PBEsol run on Sr₅CaZn₆ (Cmmm, No. 65) finished: volume per atom = 27.2 Å³ per atom
r2SCAN+rVV10 run on α-PbO2 (Pbcn) finished: volume per atom = 13.5 Å³ per atom; vs experiment: volume 13.49 Å³/atom (diffraction)
r²SCAN run on BaAs3 (C2/m) finished: volume per atom = 28.0 Å³ per atom
MACE-MPA-0 (machine-learned potential) run on LaRhAl2 (Cmcm) finished: volume per atom = 20.7 Å³ per atom
EAM (force field) run on Ag₅Cu₃ (I4mm, No. 107) finished: volume per atom = 15.1 Å³ per atom
PET-OMat-S (machine-learned potential) run on TiTaCo₆ (Pmm2, No. 25) finished: volume per atom = 11.9 Å³ per atom
r²SCAN run on RhAuSn2 (P-3m1) finished: volume per atom = 20.6 Å³ per atom
HSE06 run on YAgSe₂ (P4̄2₁m, No. 113) finished: volume per atom = 24.6 Å³ per atom
PET-OMAD-S (machine-learned potential) run on Y2SeSTe (Imm2) finished: volume per atom = 29.8 Å³ per atom
HSE06 run on Cd₅ZnS₄TeSe (Pm, No. 6) finished: volume per atom = 26.5 Å³ per atom
r²SCAN run on Na₂Cd₂AsP (P4̄m2, No. 115) finished: volume per atom = 22.5 Å³ per atom
MS0 run on SrMgIn₃ (F222, No. 22) finished: volume per atom = 27.8 Å³ per atom
PBEsol run on KSO₄ (P1̄, No. 2) finished: volume per atom = 15.5 Å³ per atom; vs experiment: volume 14.60 Å³/atom (diffraction)
PBEsol run on SrGaAlSe₄ (P4/nbm, No. 125) finished: volume per atom = 26.0 Å³ per atom
r2SCAN+SOC run on La3N2S (P-3m1) finished: volume per atom = 20.8 Å³ per atom
PBEsol run on Cs₄Ag₂PAs (Amm2, No. 38) finished: volume per atom = 34.2 Å³ per atom
r2SCAN+rVV10 run on YPo (Fm3̄m, No. 225) finished: volume per atom = 31.3 Å³ per atom; vs experiment: volume 30.53 Å³/atom (diffraction)
PET-MAD-S 1.6 (machine-learned potential) run on LaPt4Zn2Al (R-3m) finished: volume per atom = 17.3 Å³ per atom
MACE-MPA-0 (machine-learned potential) run on La₂Ni₃PdAu₃ (Cm, No. 8) finished: volume per atom = 18.5 Å³ per atom
PBEsol run on Hg₂MgO₃ (Cmc2₁, No. 36) finished: volume per atom = 15.4 Å³ per atom
PBEsol run on Zr6MoAg (C2/m) (remark: doubtful: it relaxed to a cell whose proportions differ from the given one's by over 8%) finished: volume per atom = 20.4 Å³ per atom
PET-OMat-S (machine-learned potential) run on KMgSbBr6 (P312) finished: volume per atom = 36.5 Å³ per atom
PET-OMAD-S (machine-learned potential) run on CsCl-type PdMg (Pm3̄m, No. 221) finished: volume per atom = 15.5 Å³ per atom; vs experiment: volume 15.19 Å³/atom (diffraction)
HSE06 run on Li₂BeSn (F4̄3m, No. 216) finished: volume per atom = 14.7 Å³ per atom